- B1 lanthanum nitride, +3% biaxial strain in the (001) plane: DFT-PBEsol volume 18.8 A^3/atom; vs experimental value: unstrained LaN (Fm-3m): volume 18.50 Å³/atom (diffraction)